Calculated properties

| Formula | Symmetry | System | Method | Result | experimental value |
|---|---|---|---|---|---|
| SrZnBiF | P4/nmm | +1% biaxial strain in the (001) plane | GGA-PBEsol | elastic strain energy 1.115 meV per atom; half-trace of the in-plane stress tensor (compression negative) 0.797 GPa | - |
| tetragonal FeRh2Al | P4/mmm, no. 123 | spins up-up-down | GGA-PBEsol | nearest-neighbor distance averaged over all atoms 2.564 angstrom | - |
| stannite Cu2CdSiTe4 | I-42m, no. 121 | +2.4% biaxial strain in the (110) plane, other dimensions held | PET-OMat-S (machine-learned potential) | elastic strain energy 10.84 meV per atom; half-trace of the in-plane stress tensor (compression negative) 2.369 GPa | - |
| tetragonal GeBi2Te4 | I-4m2, no. 119 | - | DFT-LDA | mean atomic volume 31.4 Å³/atom | GeBi2Te4 (R-3m): volume 29.61 Å³/atom (diffraction) |